First-principles data

compound  symmetry  method  formation energy from the elements [eV atom⁻¹]  experiment
MnAlTeO₆  No. 15  r2SCAN+U  -1.99  -
In₂P₂O₇  No. 14  r2SCAN  -2.13  -
CdGeBi₂  No. 122  r2SCAN+rVV10  0.17  -
Sr₂Mg₂Pt  No. 15  r2SCAN  -0.43  -
K₂AgZnBr₅  No. 36  r2SCAN+rVV10  -1.32  -
Ta₃Mo₂Fe  No. 123  r2SCAN  -0.13  -
CoIr₃  No. 65  r2SCAN  0.02  -
Na₃Hg₂  No. 136  r2SCAN  -0.23  formation enthalpy -86.4 kJ/mol (at 291 K)
SrNi₂Cu₄  No. 139  r2SCAN  0.08  -
NiCuAs₂  No. 164  r2SCAN  -0.15  -
Ba4Po3O10  I4/mmm  r2SCAN  -2.04  -
Mn3OF5  P-1  r2SCAN+U  -2.73  -
CdInNpBr₆  No. 163  r2SCAN+U  -1.36  -
ScMg₂In₃  No. 2  r2SCAN  -0.25  -
C₁₁H₁₁BrS₃Si  No. 2  r2SCAN+rVV10  0.00  -
SrReN₃  No. 15  r2SCAN  -0.69  -
Ba3Np2PuO9  P-3m1  r2SCAN+U  -3.38  -
ZrAl₇  No. 225  r2SCAN  -0.17  -
Sr₃Pd₂P₃  No. 63  r2SCAN  -1.12  -
Sc₃PdAl₃Si₂  No. 189  r2SCAN  -0.83  -
ScTaS₄  No. 10  r2SCAN+rVV10  -1.53  -
Ni₂IrTe₆  No. 162  r2SCAN+rVV10  -0.28  -
C₉H₃N₃  No. 15  r2SCAN+rVV10  0.58  -
Rb2HPO3  Pnma  r2SCAN  -2.03  -